Calculated properties

cubic uranium nitride (Fm-3m) by HISS (remark: doubtful) -> atomic volume 16.3 A^3/atom [lab value: volume = 14.62 Å³/atom (diffraction)]
Bi2PbSnO6 (R3) by r2SCAN meta-GGA -> atomic volume 15.7 A^3/atom
tetragonal LaAgO (P4/nmm) by SevenNet-l3i5 (machine-learned potential) -> atomic volume 22.6 A^3/atom
hexagonal TaMoN2 (P-6m2) by DFT (PBEsol) -> atomic volume 10.2 A^3/atom
monoclinic Ba2SrIn2As2P2 (Cm) by MACE-MPA-0+D3(BJ) (machine-learned potential) -> atomic volume 28.6 A^3/atom
InBiS2 (C2/m) by DFT (PBEsol) -> atomic volume 25.3 A^3/atom
Sc3IrGa5 (P-62m) by DFT (PBEsol) -> atomic volume 17.0 A^3/atom
monoclinic K6H4ClF (C2/m) by SevenNet-0 (machine-learned potential) -> atomic volume 24.4 A^3/atom